DFT results

Within DFT (PBEsol), lautite (CuAsS) (Pnma) is found to have a volume of 18.9 A^3/atom. Experimentally, CuAsS (Pnma) has a volume of 19.35 Å³/atom (298 K, diffraction).
Within DFT (PBEsol), cubic ordered Cd₀.₇₅Zn₀.₂₅S (P4̄3m) (under 1.5 GPa pressure) (remark: without LO-TO splitting) is found to have a maximum zone-center phonon frequency (no LO-TO splitting) of 308 1/cm.
Within SevenNet-l3i5 (machine-learned potential), trigonal BaLaNi₂Bi₂ (P3̄m1) is found to have a formation enthalpy of -0.56 eV atom⁻¹.
Within mBJ, monoclinic MgCu₂GeSeTe₃ (Cm) is found to have an electron effective mass of 0.38 m₀.
Within r2SCAN meta-GGA, pyroxene-type BiGaO₃ (under biaxial strain of +1.5% in the (010) plane) is found to have an a of 5.513 angstrom, a b lattice parameter of 5.075 angstrom, a cell length c of 10.12 angstrom, a density of 7.664 g/cm³, an average nearest-neighbor distance of 1.918 angstrom and a min. Ga–1NN distance of 1.850 angstrom. In experiments on BiGaO3 (Pcca), a = 5.416, b = 5.133, c = 9.937 Å (time-of-flight neutron powder diffraction, on the paper's own axes).
Within WC+SOC, L12 LaSn₃ is found to have an average v_F of 5.464 10⁵ m/s.
Within HSE06 hybrid DFT, tetragonal SrMgCdN₂ (I4mm) (constrained to the SrMgZnN₂ lattice) is found to have a calculated band-gap energy of 1.11 eV.
ZB GaAs was studied in N12-SX, where its volume equals 23.1 A^3/atom. Experimentally, it has a volume of 22.59 Å³/atom (diffraction).
Within HSE06 hybrid DFT, tetragonal LaPdZnGe₂ (I4̄m2) (under biaxial strain of +2% in the (110) plane) is found to have a volume of 19.8 A^3/atom.
Within DFT-LDA, cubic Ti₅Cu₃ (Im3̄m) is found to have a volume of 13.9 A^3/atom.
Within SevenNet-0 (machine-learned potential), tetragonal Ca₂Au₂SeTeF₂ (P4mm) is found to have a volume of 20.2 A^3/atom.
cubic Ca₂AuGa (Fm3̄m) was studied in vdW-DF3-opt1 (remark: without LO-TO splitting), where its maximum zone-center phonon frequency (no LO-TO splitting) equals 202 1/cm.